| crystal | space group | system | functional | remark | result | lab value |
|---|---|---|---|---|---|---|
| NbScSr2O6 | I4/m | - | PBEsol | - | hole mass (harmonic mean over directions) 2.202 m_e | - |
| CdSnO2 | P4mm | keeping the SnZnO2 lattice | PBE+D3(BJ) | - | hole mass (harmonic mean over directions) 0.766 m_e | - |
| TiSrO3 | P4mm | biaxially strained by -0.8% in the (001) plane | PBE | doubtful | hole mass (harmonic mean over directions) 1.182 m_e | - |
| SnS2 | - | sheet | r2SCAN | - | hole mass (harmonic mean over directions) 0.471 m_e | - |
| TiO2 | Pnma | biaxially strained by +3% in the (001) plane | GFN1-xTB (tight binding) | doubtful: it relaxed to a cell whose proportions differ from the given one's by over 8% | hole mass (harmonic mean over directions) 1.060 m_e; energy relative to the unstrained cell 4.363 meV/atom; mean in-plane stress, positive in tension 1.630 GPa | unstrained TiO2 (anatase, I41/amd): hole mass = 0.8 m_e |
| MoWS2Se2 | P-6m2 | - | PBE | - | hole mass (harmonic mean over directions) 0.817 m_e | - |
| trigonal NaK3Se2O8 | - | uniaxial strain ∥ [1-100]: -1.5% | PBEsol | doubtful | hole mass (harmonic mean over directions) 3.196 m_e | - |
| cubic PbCsCl3 | - | - | RPBE | - | hole mass (harmonic mean over directions) 0.273 m_e; shear modulus (Hill average) 8.70 GPa; Young's modulus (Hill average) 22.55 GPa; elastic constant C11 39.43 GPa; elastic constant C12 7.97 GPa | shear modulus = 5.67 GPa (cubic perovskite, single crystal, 323 K, isotropic Hill average from single-crystal elastic constants, ultrasonic pulse) |
| Al6GaSb7 | I-4m2 | - | PBE | - | hole mass (harmonic mean over directions) 0.160 m_e | - |
| LiTaO3 | Pm-3m | - | PBE | doubtful | hole mass (harmonic mean over directions) 1.682 m_e | - |
| TaVSe5 | Pm | - | PBE+U | doubtful | hole mass (harmonic mean over directions) 2.110 m_e | - |
| FeLa2LiO6 | R-3 | (0001) in-plane biaxial strain of +2.4%, no out-of-plane cell relaxation | PBEsol | - | hole mass (harmonic mean over directions) 1.167 m_e; largest spin moment on one atom 2.311 μB; energy relative to the unstrained cell 9.860 meV/atom; mean in-plane stress, positive in tension 6.110 GPa | - |
| ZnCd7Se8 | P3m1 | sheared by +1.2% between the [11-20] and [0001] axes | PBEsol | - | hole mass (harmonic mean over directions) 0.171 m_e; energy relative to the unstrained cell 0.168 meV/atom; shear stress 0.160 GPa | - |
| Hf2CaBaO6 | P4mm | P4mm-ordered, unlike-pair fraction 67% | optB88-vdW | - | hole mass (harmonic mean over directions) 1.670 m_e | - |
| MoWSe2Te2 | P3m1 | - | r2SCAN | - | hole mass (harmonic mean over directions) 0.965 m_e | - |
| Al3Ga3P5As | Pmm2 | - | WC | - | hole mass (harmonic mean over directions) 0.261 m_e | - |
| Al4ScInN6 | Cm | - | PBEsol | - | hole mass (harmonic mean over directions) 1.305 m_e | - |
| Al2Ga2P3As | Pm | biaxially strained by +3.6% in the (100) plane | PBE+D3(BJ) | - | hole mass (harmonic mean over directions) 0.232 m_e; energy relative to the unstrained cell 29.50 meV/atom; mean in-plane stress, positive in tension 5.908 GPa | - |
| AlInO3 | R32 | (0001) in-plane biaxial strain of +1%, no out-of-plane cell relaxation | PBE+D3(BJ) | doubtful | hole mass (harmonic mean over directions) 1.791 m_e | - |
| BiMnNa | P4/nmm | biaxially strained by +0.75% in the (110) plane | r2SCAN | - | hole mass (harmonic mean over directions) 0.249 m_e; largest spin moment on one atom 4.198 μB; energy relative to the unstrained cell 0.481 meV/atom; mean in-plane stress, positive in tension 0.383 GPa | unstrained BiMnNa (P4/nmm): ordered moment = 4.5 μB (for Mn, give or take 0.1, at 16 K, by neutron diffraction) |
| ScInCu2O4 | P2/m | - | PBEsol | doubtful | hole mass (harmonic mean over directions) 3.522 m_e | - |
| NbTaNa2O6 | R3 | uniaxial strain ∥ [0001]: +0.5% | PBE | doubtful | hole mass (harmonic mean over directions) 3.285 m_e | - |
| GeBi2SeTe3 | R3m | - | r2SCAN | - | hole mass (harmonic mean over directions) 0.174 m_e | - |
| SiZr2TiO8 | Pmm2 | - | PBE | doubtful | hole mass (harmonic mean over directions) 1.887 m_e | - |